Calculated properties

Compound	Symmetry	Case	Theory	Remark	Result	measured
GeBiSbS4	#119	-	RPBE	-	cell volume per atom 26 Å³ per atom	-
beta-brass (CuZn)	#221	-	optB88-vdW	-	electronic density of states near the Fermi level (within about 0.2 eV) 0.252 states/eV per atom; average Fermi velocity 13.69 10⁵ m/s; G_H 26.53 GPa; aggregate Young's modulus Y (VRH) 73.69 GPa; C11 114.6 GPa; C12 108.3 GPa	shear modulus = 36.9 GPa (298 K, Hill average of single-crystal elastic constants, ultrasonic), C11 = 127.9 GPa (beta-brass, single crystal, 298 K, ultrasonic pulsing), C12 = 109.7 GPa (experiment); CuZn (bcc): Young's modulus = 98.067 GPa (polycrystal)
ordered InP0.75As0.25	#38	-	PBE	doubtful: it includes the strain energy of another functional's geometry	formation enthalpy -0.2 eV per atom	-
ScTaP2	P63/mmc	-	PBEsol	-	electronic density of states near the Fermi level (within about 0.2 eV) 0.130 states/eV per atom	-
Zr2GeO6	#164	-	LAK	-	calculated energy gap 2.9 eV	-
Ir3Co7	#156	at 10 GPa	r²SCAN	-	net magnetization 1.3 μB/atom	-
Ge3C2	#8	-0.75% equibiaxial strain in (001)	PBE	-	electronic density of states near the Fermi level (within about 0.2 eV) 0.228 states/eV per atom; strain energy 0.969 meV atom⁻¹; half-trace of the in-plane stress tensor (compression negative) -1.157 GPa	-
ordered Ca0.5Sr0.5SnSe3	#225	-	vdW-DF	-	electronic density of states near the Fermi level (within about 0.2 eV) 0.517 states/eV per atom	-
ordered Sn0.5Si0.5O2	#166	-	rigid-ion Morse (force field)	-	cell volume per atom 22 Å³ per atom	-
Ba2CoMoO6	Fm-3m	-	PBE	not the ground state	frequency of the lowest Γ-point optical mode (negative values denote imaginary frequencies) 113.6 1/cm	-
ordered Cd0.5Zn0.5S	#156	-	PBEsol	-	cell volume per atom 22 Å³ per atom	-
willemite-II Si3N4	#220	-2.4% uniaxial deformation along [111]	GFN1-xTB (tight binding)	-	strain energy 6.260 meV atom⁻¹; σ_uniaxial (tensile > 0) -8.054 GPa	-
ordered CGe0.5Si0.5	#12	-	PBE	-	cell volume per atom 11 Å³ per atom	-
SnGe4Si7	#8	-	SevenNet-0 (machine-learned potential)	-	θ_D from elastic constants 342.0 K	-
In2CuSn	#164	-	LDA	-	electronic density of states near the Fermi level (within about 0.2 eV) 0.431 states/eV per atom	-
Ta5Ge3	#140	-	PBE	-	electronic density of states near the Fermi level (within about 0.4 eV) 0.389 states/eV per atom	-
RbAlO2	#227	-	LAK	-	cell volume per atom 16 Å³ per atom	volume = 15.47 Å³/atom (diffraction)
Ru2GeSi	P21	-	PBE0@PBE	doubtful: the k-points may have missed a band edge, or a crossing of bands	calculated energy gap 0.9 eV	RuSi0.5Ge0.5 (alloy, P213): band gap = 0.2 eV (electrical transport)
TiReGe	P-62m	-1% uniaxial strain along [11-20]	PBE	-	cell volume per atom 15 Å³ per atom	-
InScO3	#194	-	PBEsol	-	G_H 60.86 GPa; aggregate Young's modulus Y (VRH) 162.6 GPa; C11 265.1 GPa; C12 171.8 GPa; C13 93.94 GPa	-
AuAg2In2	#41	-	PBE	doubtful: it includes the strain energy of another functional's geometry	formation enthalpy 0.0 eV per atom	-
half-Heusler ZrPtGe	F-43m	on the lattice of TiPtGe	r²SCAN	without LO-TO splitting	highest-frequency Γ mode without LO–TO splitting 259 1/cm	-
RhIr3O8	#65	-1% equibiaxial strain in (001)	LDA	-	lattice constant a 6.221 Å; lattice parameter b 6.237 Å; unit-cell parameter c 6.302 Å; ρ_calc 10.97 g/cm3; mean nearest-neighbor separation 1.929 Å; shortest center-to-vertex distance in the O coordination polyhedron 1.925 Å	-
ordered Mg2Sn0.5Si0.5O4	#216	-	HSEsol	-	calculated energy gap 4.9 eV	-